Simulation summary

formula & symmetry & case & functional & remark & result & expt. \\
\hline
Co$_4$NiSi$_{10}$ (cobalt nickel silicide) & C2/m & neutral Ni self-interstitial, 45-atom simulation cell & r²SCAN & - & DOS near E$_F$ (about ±0.4 eV) 0.214 states/eV per atom & - \\
HfTi$_5$N$_6$ (hafnium titanium nitride) & C2/m & (100)-oriented surface, film thickness 12.9 Å & r²SCAN & - & E$_{vac}$ − E$_F$ 2.73 eV & - \\
intermetallic Nb$_3$Mo$_4$ (110) surface & C2/m & film thickness 4.4 Å & PBE & doubtful: it includes the strain energy of another functional's geometry & surface energy 2.77 J m⁻² & - \\
In5Ga2AlP8 & Pm & - & PET-OMAD-S (machine-learned potential) & - & polycrystalline shear modulus in the Voigt-Reuss-Hill approximation 33.09 GPa; Young's modulus E in the Hill approximation 85.65 GPa & - \\
Sc$_2$In$_3$AlN$_6$ (scandium indium aluminum nitride) & C2/m & (010)-oriented surface, film thickness 9.6 Å & r²SCAN & - & electron affinity 3.41 eV & - \\
InSbTe3 & R3m & Br substituting for Te (next to 3 Sb), 4.76% Br & PBE+D3(BJ) & - & DOS near E$_F$ (about ±0.4 eV) 0.268 states/eV per atom & - \\
TaSi4C5 & R3m & - & PBE & - & DOS near E$_F$ (about ±0.4 eV) 0.208 states/eV per atom & - \\
TaSi$_2$ (tantalum silicide) & P3$_2$12 & neutral interstitial N atom, 27-atom simulation cell & PBE & - & DOS near E$_F$ (about ±0.4 eV) 0.278 states/eV per atom & - \\
Sr$_2$TiNbO$_6$ (strontium titanium niobium oxide) & I4/m & (100)-oriented surface, film thickness 11.3 Å & PBE & - & calculated energy band gap 0.00 eV & - \\
defect stannite In$_2$HgTe$_4$ & - & - & PBEsol & - & bulk modulus B$_0$ 28 GPa & bulk modulus 29.9 GPa (defect stannite, single crystal, ultrasonic pulse superposition) \\
pyrochlore Zr$_2$La$_2$O$_7$ & - & - & PBEsol & - & lattice parameter along the a axis 10.74 Å & a = 10.786 Å (pyrochlore, single crystal, X-ray diffraction) \\
TaW$_2$N$_3$ (tantalum tungsten nitride) & P$\bar{6}$2m & (10$\bar{1}$0)-oriented surface, film thickness 8.6 Å & PBE & doubtful & DOS near E$_F$ (about ±0.2 eV) 0.402 states/eV per atom & - \\
PdSe (palladium selenide) & P6$_3$/mmc & - & PBEsol & - & mean atomic volume 17.8 Å³/atom & PdSe (P42/mbc): volume 19.50 Å³/atom (153 K, diffraction) \\
TiGeSi & C2/c & (001) surface, 8.6 Å film & revPBE & doubtful: it includes the strain energy of another functional's geometry & surface energy 1.52 J m⁻² & - \\
InGa$_2$AlO$_6$ (indium gallium aluminum oxide) & R3 & Pb atom occupying an Al lattice site, 1-in-4 replacement & PBEsol & - & substitutional energy 6.90 eV & - \\
Cd$_3$ZnTe$_4$ (cadmium zinc telluride) & P$\bar{4}$3m & neutral Cd self-interstitial, vs. pure elements, 32 atoms/cell & PBEsol+D3(BJ) & doubtful: it includes the strain energy of another functional's geometry & E$_f$ 1.38 eV & - \\